First-principles data

In2Ga6As3Sb5 [Fmm2]; DFT-HSE06; calculated widest gap near the Fermi level 0.451 eV; calculated gap between filled and empty levels 0.451 eV
rhombohedral La2PdZnO6 (lanthanum palladium zinc oxide) [R-3, No. 148]; DFT-HSE06; calculated widest gap near the Fermi level 3.166 eV; calculated gap between filled and empty levels 3.166 eV
rhombohedral Na2LiRhCl6 (sodium lithium rhodium chloride) [R3, No. 146], neutral rhodium-on-sodium antisite (RhNa) (site 2 of 2), periodic cell with 30 atoms; r2SCAN+D3(BJ)-ATM; calculated widest gap near the Fermi level 0.876 eV; calculated gap between filled and empty levels 0.876 eV
orthorhombic InAl3P3As [Pmm2, No. 25]; HISS; calculated widest gap near the Fermi level 2.342 eV; calculated gap between filled and empty levels 2.342 eV
alpha-NaVO3 [C2/c], Li substituting for Na (site 2 of 2), 1 in 8; DFT-PBEsol; calculated widest gap near the Fermi level 3.198 eV; calculated gap between filled and empty levels 3.198 eV [lab value: undoped NaVO3 (C2/c): band gap 3.1 eV (powder, 295 K, diffuse reflectance)]
Te2Se, neutral vacant tellurium site (VTe) (3-fold site) in a sheet, periodic cell with 48 atoms; DFT-HSE06 (remark: doubtful: the cells may differ in a second way, such as a distortion that only some of them made, so their differences needn't come from the stated change); calculated widest gap near the Fermi level 1.313 eV; calculated gap between filled and empty levels 1.313 eV
low-pressure magnesium boron nitride, substitutional titanium impurity at the magnesium site (TiMg) (3-fold site), substituted fraction x = 1/24; DFT-PBEsol (remark: doubtful: the moment doesn't fit the electron count, so bands are partly filled on this k-mesh); calculated widest gap near the Fermi level 0.853 eV; calculated gap between filled and empty levels 0.000 eV
tetragonal Li2SrSnSe4 (lithium strontium tin selenide) [I-42m, No. 121], neutral lithium interstitial (Li(i)), periodic cell with 32 atoms; optPBE-vdW; calculated widest gap near the Fermi level 1.578 eV; calculated gap between filled and empty levels 0.000 eV
chalcopyrite copper indium telluride, substitutional lithium impurity at the copper site (LiCu), substituted fraction x = 1/8; DFT-r2SCAN; calculated widest gap near the Fermi level 0.549 eV; calculated gap between filled and empty levels 0.549 eV [lab value: CuInTe2 (chalcopyrite, I-42d): band gap 0.94 eV (single crystal, 1.1e+17 carriers per cm³, 300 K, p-type, as-grown with slight In excess, optical absorption)]
zircon-type LuVO4 [I41/amd]; N12; calculated widest gap near the Fermi level 2.824 eV; calculated gap between filled and empty levels 2.824 eV [lab value: band gap 3.87 eV (luminescence excitation spectra)]
orthorhombic Cu2ZnSiS2Te2 [Fmm2, No. 42], substitutional selenium impurity at the sulfur site (SeS), substituted fraction x = 1/8; MN12-SX; calculated widest gap near the Fermi level 1.040 eV; calculated gap between filled and empty levels 1.040 eV
rhombohedral ScAsO3 [R3m, No. 160]; LAK; calculated widest gap near the Fermi level 4.635 eV; calculated gap between filled and empty levels 4.635 eV
Ga7AlSb8 [Pmm2]; HSE12s; calculated widest gap near the Fermi level 0.925 eV; calculated gap between filled and empty levels 0.925 eV
hexagonal NaCuS (sodium copper sulfide) [P63/mmc, No. 194]; DFT-HSE06; calculated widest gap near the Fermi level 1.478 eV; calculated gap between filled and empty levels 1.478 eV
tetragonal SrGaAlS4 (strontium gallium aluminum sulfide) [P4/nbm, No. 125], substitutional mercury impurity at the aluminum site (HgAl), substituted fraction x = 1/4; DFT-HSE06; calculated widest gap near the Fermi level 2.997 eV; calculated gap between filled and empty levels 0.000 eV; net spin moment of the cell 1 μB; largest spin moment on one atom 0.129 μB
rhombohedral Al7P2As3Sb2 [R3m, No. 160]; RS-DDH; calculated widest gap near the Fermi level 0.954 eV; calculated gap between filled and empty levels 0.954 eV
monoclinic Sn3GeSi6 [Cm, No. 8]; HISS; calculated widest gap near the Fermi level 0.664 eV; calculated gap between filled and empty levels 0.664 eV
orthorhombic Ca4N2Se [Cmcm, No. 63], substitutional chlorine impurity at the selenium site (ClSe), substituted fraction x = 1/4; DFT-HSE06; calculated widest gap near the Fermi level 0.886 eV; calculated gap between filled and empty levels 0.067 eV; net spin moment of the cell 0.998 μB; largest spin moment on one atom 0.069 μB
tetragonal Cd3Zn2Te5 (cadmium zinc telluride) [I-4m2, No. 119], neutral zinc-on-tellurium antisite (ZnTe) (site 3 of 3), periodic cell with 30 atoms; r2SCANh+SOC; calculated widest gap near the Fermi level 0.850 eV; calculated gap between filled and empty levels 0.850 eV [lab value: Zn0.40Cd0.60Te (alloy, F-43m): band gap 1.84 eV (film, 4.5 K, exciton photoluminescence plus binding energy)]
triclinic Ga7N2P2As3 [P1, No. 1], neutral phosphorus-on-nitrogen antisite (PN) (site 1 of 2), periodic cell with 28 atoms; DFT-HSE06; calculated widest gap near the Fermi level 1.305 eV; calculated gap between filled and empty levels 1.305 eV
triclinic In4NP2As [P1, No. 1], substitutional lead impurity at the indium site (PbIn) (site 3 of 4), substituted fraction x = 1/16; HSEsol (remark: doubtful: the moment doesn't fit the electron count, so bands are partly filled on this k-mesh); calculated widest gap near the Fermi level 0.876 eV; calculated gap between filled and empty levels 0.000 eV; net spin moment of the cell 0.500 μB; largest spin moment on one atom 0.127 μB
monoclinic YSc3Al4N8 (yttrium scandium aluminum nitride) [Cm, No. 8], substitutional phosphorus impurity at the nitrogen site (PN) (site 5 of 8), 3.12% P-doped; evGW0@PBEsol (remark: doubtful: the cells may differ in a second way, such as a distortion that only some of them made, so their differences needn't come from the stated change); calculated widest gap near the Fermi level 2.091 eV; calculated gap between filled and empty levels 2.091 eV
monoclinic Ga4Al3P4As3 [Cm, No. 8], neutral phosphorus-on-arsenic antisite (PAs) (next to 2 Al and 2 Ga), periodic cell with 42 atoms; DFT-HSE06; calculated widest gap near the Fermi level 2.134 eV; calculated gap between filled and empty levels 2.134 eV
Sr2CuGaO3S [P4/nmm]; DD-r2SCANH; calculated widest gap near the Fermi level 2.751 eV; calculated gap between filled and empty levels 2.751 eV [lab value: band gap 2.43 eV (powder, diffuse reflectance)]